crystal, symmetry, system, experimental value, theory, atomic volume [Å³/atom]
α-Sn, -, -, volume 34.19 Å³/atom (diffraction), PET-OMAD-S (machine-learned potential), 34.8
Ni2RuAl3, P-3m1, -, -, PET-OMAD-S (machine-learned potential), 12.2
cubic ZrB, -, -, -, DFT (PBEsol), 14.4
rock-salt SrS, -, -, volume 27.27 Å³/atom (diffraction), LAK, 28.1
α-Mg3Sb2, -, P = 1 GPa, Mg3Sb2 (P-3m1) at ambient pressure: volume 26.18 Å³/atom (diffraction), PET-OMAD-S (machine-learned potential), 25.2
InBPSb, P3m1, -, -, PET-MAD-S 1.6 (machine-learned potential), 21.7
Hf2ZrC2N, P-3m1, -, -, PET-OMAD-S (machine-learned potential), 12.1
ZnKAs, P63/mmc, -, volume 26.43 Å³/atom (diffraction), DFT (PBEsol), 25.8
Si, -, -, volume 20.02 Å³/atom (diffraction), DFT (LDA), 19.8
Al2InPAs2, P3m1, -1.5% [1-100] uniaxial strain, -, GFN1-xTB (tight binding), 23.0
GaAs, -, under biaxial strain of -3% in the (001) plane, unstrained GaAs (F-43m): volume 22.59 Å³/atom (diffraction), PET-OMAD-S+D3(BJ) (machine-learned potential), 21.3
L12 AlZr3, -, P = 2 GPa, AlZr3 (Pm-3m) at ambient pressure: volume 21.18 Å³/atom (diffraction), DFT (PBEsol), 19.9